First-principles data

cesium rubidium tin iodide CsRbSnI$_6$ in #131 by MACE-MPA-0 (machine-learned potential) -> formation energy from the elements -1.07 eV/atom
V$_4$In$_2$BO in #164 by DFT (PBEsol) -> formation energy from the elements -0.55 eV/atom
rocksalt TaC by DFT (PBEsol) -> formation energy from the elements -0.68 eV/atom [measured: formation enthalpy = -143.6 kJ/mol (298 K)]
GeHfCSn in #160 by DFT (PBEsol) -> formation energy from the elements 0.31 eV/atom
TiNbCN in P4/mmm by rev-vdW-DF2 (remark: doubtful: it includes the strain energy of another functional's geometry) -> formation energy from the elements -1.23 eV/atom
B2 RhAl in #221 by DFT (PBEsol) -> formation energy from the elements -1.07 eV/atom [measured: formation enthalpy = -212.7 kJ/mol (powder, direct synthesis calorimetry)]
barium calcium zirconium oxide BaCaZr$_2$O$_6$ in #44 by DFT (PBE) (remark: doubtful: it includes the strain energy of another functional's geometry) -> formation energy from the elements -3.37 eV/atom
silver zinc nitride AgZnN in #194 by PET-OMat-S (machine-learned potential) -> formation energy from the elements 0.50 eV/atom